## β-Si3N4 (space group P63/m), -1.5% uniaxial strain along [11-20]
DFT (r2SCAN) results
lowest q = 0 optical phonon frequency ν_opt (minus sign if imaginary): 179.4 cm^-1
mean clamped-ion dielectric constant: 4.000
directionally averaged long-wavelength refractive index: 2.000
lab value: unstrained Si3N4 (P63/m): electronic permittivity = 4; unstrained Si3N4 (β, P63/m): refractive index = 2.02 (single crystal, at 589 nm, in the basal plane, immersion)

## NaTlCdS2 (space group C2/m)
hybrid DFT (HSE06) results
calculated smallest direct gap: 1.952 eV